Li4GeS4 [Pnma] by PBE0 -> calculated min. direct gap 4.45 eV [experiment: band gap = 4.13 eV (orthorhombic)]
L12 SnPd3 by HSEsol -> mean atomic volume 15.5 Å³/atom [experiment: volume = 15.61 Å³/atom (diffraction)]
CuBaSeF [P4/nmm] by MS2 -> calculated min. direct gap 1.50 eV [experiment: band gap = 3.0 eV (P4/nmm, 298 K, bulk, undoped)]
Zn3As2 [P42/nmc] by revPBE+D3 -> E_form -0.02 eV/atom [experiment: formation enthalpy = -136 kJ/mol, or -0.282 eV/atom]
H-form P4O10 by DFT (LDA) -> lattice parameter along the a axis 9.932 Å, lattice constant c 13.221 Å [experiment: a = 10.229, c = 13.526 Å (diffraction)]
rutile MnF2 [P42/mnm] by PBE0 -> calculated bandgap 5.57 eV [experiment: band gap = 9.0 eV (rutile)]
C15 Laves phase V2Ta, on the r2SCAN structure by RPA -> bulk elastic modulus 193 GPa [experiment: bulk modulus = 200 GPa (C15, at low temperatures)]
L12 Ni3Si by rev-vdW-DF2 -> bulk elastic modulus 221 GPa
V4O7 [P-1] by revTPSS -> mean atomic volume 10.1 Å³/atom [experiment: volume = 9.82 Å³/atom (diffraction)]
VNa3B6O13 [P212121], on the r2SCAN structure by r²SCAN0 -> calculated min. direct gap 6.22 eV
Ag4V2O7 [Pbca] by HSE06+D3 -> lattice parameter along the a axis 10.728 Å, b 13.985 Å, lattice constant c 18.599 Å
rocksalt ScN [Fm-3m] by RPBE -> E_form -1.72 eV/atom [experiment: formation enthalpy = -1.48 eV/atom (298 K)]